WCd₁₁As₂₄ in C222, (001) facet by r2SCAN+rVV10 -> surface energy 0.63 J/m²
BaAg2Te2 in Pnma, (011) surface by DFT (r2SCAN) -> surface energy 0.42 J/m²
chalcopyrite zinc germanium diphosphide in I-42d by r2SCAN+rVV10 -> volume 19.7 Å³ per atom [expt.: volume 20.05 Å³/atom (diffraction)]
SrTi(PO₄)₂ in C2/c by G0W0@r2SCAN -> calculated excess of the least direct gap over the band gap by G0W0, before the exciton 0.00 eV
KLaSiSe₄ in P2₁ by hybrid DFT (HSE06) -> calculated least direct gap 3.14 eV, calculated band gap with spin-orbit coupling 2.94 eV
CuGaTe2 in P-4m2 by hybrid DFT (HSE06) -> calculated least direct gap 0.73 eV, calculated band gap with spin-orbit coupling 0.43 eV [expt.: CuGaTe2 (chalcopyrite, I-42d): band gap 1.23 eV]
HfTeO₅ in Cc by DFT (r2SCAN) -> density-of-states mass of the electrons 0.61 mₑ, density-of-states mass of the holes 9.53 mₑ, electrons' least distance to the next band, among the states near their edge 2.92 eV, electron mass in the lightest direction 0.54 mₑ, electron mass in the heaviest direction 0.73 mₑ, distance from the electrons' edge to the other spin's 0.00 eV
Mg₃Te₂Se in Cc, (101) facet by DFT (r2SCAN) -> surface energy 0.42 J/m²
Zr₃TiO₈ in I-42m, Ga_Zr by the study of a defect (r2SCAN, against HSE06's band edges, with one trapped carrier's self-interaction removed) -> defect's formation energy in mid-gap, under the growth that favours it 0.15 eV
Y₅Al₂O₂ in Imma by DFT (r2SCAN) -> volume 22.8 Å³ per atom
Ho₂Ni₃Si₅ in Ibam, (101) facet, slab: large by RPBE -> adsorption energy of C by RPBE 2.21 eV, adsorption energy of O by RPBE -0.95 eV, adsorption energy of C less that of O by RPBE 3.16 eV
MgAl₂Ge₂ in P-3m1 by DFT (r2SCAN) -> volume 19.7 Å³ per atom
La₃BiO₇ in Cmcm by DFT (r2SCAN) -> density 6.96 g/cm³, energy above competing phases -62 meV/atom, cohesive energy 6.02 eV/atom
Aurivillius-phase strontium bismuth tantalum oxide in Cmc2₁ by hybrid DFT (HSE06) -> formation energy -2.42 eV per atom
Ti2SnO6 in P42/mnm by hybrid DFT (HSE06) -> complexity factor of the electrons in HSE06 1.2, electron mass in HSE06, in the lightest direction 0.65 mₑ, electron mass in HSE06, in the heaviest direction 1.94 mₑ, least vertical distance from the electrons' band to the next, near its edge, in HSE06 0.47 eV, assured complexity factor of the electrons in HSE06 1.2, assured density-of-states mass of the electrons in HSE06 1.30 mₑ
Mg₂ZnO₃ in P-3m1, (10-12) facet by the study of adsorption in HSE06 (starting from r2SCAN's structures) -> adsorption energy of OH by HSE06 2.13 eV
Ti4Ga5Sn in P4/m by DFT (r2SCAN) -> density 6.73 g/cm³, cohesive energy 4.06 eV/atom, states at Fermi level 0.38 per eV per atom
MgCoSi₂ in Cmcm, (110) facet by DFT (r2SCAN) -> adsorption energy of whole H2O in r2SCAN -1.02 eV
CuIn₂PSe₂ in I-4m2 by DFT (r2SCAN) -> bulk modulus 63 GPa
Co2Si in Pnma by DFT (r2SCAN) -> mean energy of a set of vacancies 1.39 eV
Ir3Si5 in P21/c by DFT (r2SCAN) -> bulk modulus 203 GPa
DyTh₂ in P-3m1 by DFT (r2SCAN) -> density 10.81 g/cm³, energy above competing phases 33 meV/atom, states at Fermi level 1.07 per eV per atom
SrHg7Zn24Se32 in Cm by HSEsol -> calculated band gap 1.68 eV
Y₃MgN in Pm-3m, (211) facet by DFT (r2SCAN) -> surface energy 1.34 J/m²